Calculated properties

Calculations on BaSrTi2O6 [Pmm2] with PET-OMat-S (machine-learned potential) yield an energy difference ΔE with respect to the Imm2 ordered configuration of -2.649 meV per atom.

Calculations on Mn2P2S3Se3 [R3] (+1% biaxial strain in the (0001) plane) with HSE06 yield a magnetic moment per atom of 0.00 μB per atom.

Calculations on SnHg2NiLi4 [R3m] (-0.8% uniaxial strain along [0001]) with LAK yield a mean density of states in a window of roughly ±0.2 eV centred on E_F of 0.312 states/eV per atom.

With PBEsol, we obtain for GdScIr4 [F-43m] a mean density of states in a window of roughly ±0.2 eV centred on E_F of 0.642 states/eV per atom, a spin polarisation of the electronic states near the Fermi level of 2.79 % and a max. atomic spin moment m_s of 6.796 μ_B.

Calculations on VInCd2As4 [I-4] with PET-OMAD-S (machine-learned potential) yield a B_0 of 60 GPa.

With PET-OMAD-S (machine-learned potential), we obtain for TaSiC2 [P3m1] (P3m1 order with 25% unlike pairs) a volume per atom of 12.2 Å³ per atom.

With PBEsol, we obtain for Ni3Co3Ru2 [P4mm] (on the lattice of Fe2Co3Ni3) a magnetic moment per atom of 0.45 μB per atom.

With PBEsol, we obtain for La3NbO7 [Cmcm] (+2.4% uniaxial strain along [100], other dimensions held) a calculated E_g of 2.96 eV. Measurements on unstrained La3NbO7 (phase not stated) find a band gap of 3.9 eV (powder).

Calculations on MgNb2O6 [P42/mnm] (-1.5% biaxial strain in the (001) plane) with PBEsol yield a lattice constant a of 4.652 Å, a length of lattice vector c of 9.245 Å, a density ρ of 5.081 g/cm³, a nearest-neighbor distance averaged over all atoms of 1.978 Å, a minimum first-shell distance around Nb of 1.966 Å and a distance from niobium to the furthest atom in its first coordination sphere of 1.987 Å. Measurements on unstrained MgNb2O6 (magnocolumbite, Pbcn) find a density of 4.99 g/cm³.

With PET-MAD-S 1.6 (machine-learned potential), we obtain for TiZrHf2N4 [Cm] (-3% biaxial strain in the (001) plane) a volume per atom of 10.9 Å³ per atom.

With SevenNet-0 (machine-learned potential), we obtain for PdPt8Fe7 [Cmmm] (remark: without LO-TO splitting) a highest optical phonon frequency at Γ of 186 cm⁻¹.

Calculations on Ti3SrBa2O9 [Pm] (+1.2% biaxial strain in the (001) plane) with PBEsol (remark: doubtful) yield a m_h* (harmonic average over directions) of 1.174 m0.

With PBE, we obtain for HfZr2TiO8 [P-4m2] (at 8 GPa) a volume per atom of 10.7 Å³ per atom.

With r²SCAN, we obtain for NbTi2ZrSi8 [Pm] (+1% uniaxial strain along [100]) a volume per atom of 15.1 Å³ per atom.

With AM05, we obtain for Hg3Na [Pm-3m] (on the lattice of NaPb3) (remark: doubtful) an average Fermi velocity of 9.318 10⁵ m/s.

Calculations on spinel TiCrCuS4 [Imma] (+1% biaxial strain in the (100) plane) with r²SCAN yield a volume per atom of 17.7 Å³ per atom.

With r²SCAN, we obtain for Ti2V2CN [C2/m] (-0.5% biaxial strain in the (001) plane) a volume per atom of 11.6 Å³ per atom.

Calculations on Ga8P7As [F-43m] (+2.25% biaxial strain in the (111) plane) with PET-OMat-S (machine-learned potential) yield a volume per atom of 22.0 Å³ per atom.

With LDA, we obtain for ZnAl2SiO6 [P-3m1] a calculated E_g of 0.60 eV.

With PBE, we obtain for fluorite-type BaCl2 (+1.5% uniaxial strain along [001]) a lowest zone-center optical phonon frequency (negative if imaginary) of 112.5 cm⁻¹, a one-third of the trace of the high-frequency dielectric tensor of 2.880, an isotropically averaged refractive index n(λ → ∞) of 1.697 and a n_e − n_o of 0.005. Experiment gives unstrained BaCl2 (α, Pnma) a refractive index of 1.73 (at 589 nm).

Calculations on SnReS2Te2 [Imm2] (+0.5% biaxial strain in the (100) plane) with r²SCAN yield a calculated E_g of 0.00 eV.

With AM05, we obtain for Cu2Cd [I4/mmm] (on the lattice of ScCu2) a mean density of states in a window of roughly ±0.2 eV centred on E_F of 0.305 states/eV per atom and an average Fermi velocity of 12.08 10⁵ m/s.

With PBEsol, we obtain for NiCu2Ag3Sb2 [Amm2] a volume per atom of 16.3 Å³ per atom.

Calculations on Cd4S2SeTe [P4mm] with optB86b-vdW yield a volume per atom of 23.8 Å³ per atom.

With r²SCAN, we obtain for CuScOTe [Pmm2] (+2% biaxial strain in the (001) plane) a calculated E_g of 0.00 eV.

Calculations on MoCrN2 [Cm] (+1.2% biaxial strain in the (100) plane) with SCAN yield a calculated E_g of 0.00 eV.

Calculations on orthorhombic SiSe2 with GW (G₀W₀@PBE) yield a calculated E_g of 2.84 eV. Measurements on SiSe2 (phase not stated) find a band gap of 2.4 eV.

Calculations on HgP2 [P43212] with PBEsol yield a polycrystalline shear modulus in the Voigt-Reuss-Hill approximation of 32.56 GPa, an aggregate Young's modulus Y (VRH) of 83.90 GPa, an elastic stiffness constant C11 of 93.84 GPa, an elastic stiffness constant C12 of 47.38 GPa and an elastic stiffness constant C13 of 50.26 GPa.

With PET-OMAD-S (machine-learned potential), we obtain for B2 RhY [Pm-3m] (-0.75% uniaxial strain along [001]) a strain energy of 0.240 meV per atom and a σ (uniaxial, tension positive) of -0.516 GPa.

Calculations on V5HfCN5 [P3m1] with RPBE yield a mean density of states in a window of roughly ±0.4 eV centred on E_F of 0.682 states/eV per atom.

With PBE+D3(BJ), we obtain for ReWSSe3 [P3m1] (at 1 GPa) a magnetic moment per atom of 0.00 μB per atom.

Calculations on CaF2-type CoSi2 (-3% biaxial strain in the (001) plane) with PBEsol yield a volume per atom of 12.3 Å³ per atom. Experimentally, unstrained CoSi2 (Fm-3m) has a volume of 12.87 Å³/atom (diffraction).